| Formula | Space group | experimental value | Method | Atomic volume [A^3/atom] |
|---|---|---|---|---|
| Mg5SrN4 | P-3m1, no. 164 | - | r²SCAN | 12.8 |
| Zr3LuTlS8 | R-3m, no. 166 | - | r2SCAN+rVV10 | 27.9 |
| KZnAuS2 | Cmme | - | r2SCAN+rVV10 | 23.5 |
| ZnPt3Ti3Sb2 | Imm2, no. 44 | - | r²SCAN | 19.1 |
| CoCsBr3 | P63/mmc, no. 194 | - | r2SCAN+rVV10 | 30.1 |
| AgLiF6 | R-3, no. 148 | - | LDA | 10.8 |
| Ir6Zr4Ge7 | Im-3m, no. 229 | - | GGA-PBE | 17.2 |
| TaInSr2O6 | R-3, no. 148 | TaInSr2O6 (C2/m): volume = 13.61 Å³/atom (diffraction) | r2SCANh | 13.4 |
| ReLa2LiO6 | P21/c, no. 14 | - | GGA-PBE | 12.8 |
| MoCa2SrO6 | R3, no. 146 | - | r²SCAN | 13.7 |
| TaTlO3 | Ima2, no. 46 | - | r²SCAN | 15.1 |
| Lu2SeS2 | Immm, no. 71 | - | HSEsol | 25.2 |
| wurtzite-derived Zn2SbN3 | Cmc21, no. 36 | - | HSE | 12.9 |
| RbSbCl6 | P42/mcm | - | GGA-PBE | 35.9 |
| NaEuMo2O8 | P-3m1 | - | r²SCAN | 17.1 |
| Nb9Cu | R-3m | - | GGA-PBEsol | 17.0 |
| BaThI6 | R-3 | - | r²SCAN | 50.5 |
| Cd2CaSb2 | P-3m1, no. 164 | volume = 28.44 Å³/atom (diffraction) | GGA-PBE | 29.5 |
| MnTc2Ti | Fm-3m, no. 225 | - | r²SCAN | 14.1 |
| Li6PtS2 | Immm | - | GGA-PBE | 16.2 |
| C3H3S2I | P-1, no. 2 | - | HSE06+D3 | 16.6 |
| FeLiRb2F6 | Fm-3m, no. 225 | FeLiRb2F6 (R-3m): volume = 14.37 Å³/atom (diffraction) | r²SCAN | 13.8 |
| Pd2BaGe2 | I4/mmm, no. 139 | - | r²SCAN | 22.3 |
| Pb2TlKS3 | C2, no. 5 | - | r2SCAN+rVV10 | 27.6 |